AgMn3(H2AsO4)(AsO4)2 (C2/c): theory against experiment

Volume. In the lab it is 11.84 Å³/atom (diffraction). Calculations give 11.89 Å³/atom with r²SCAN+U.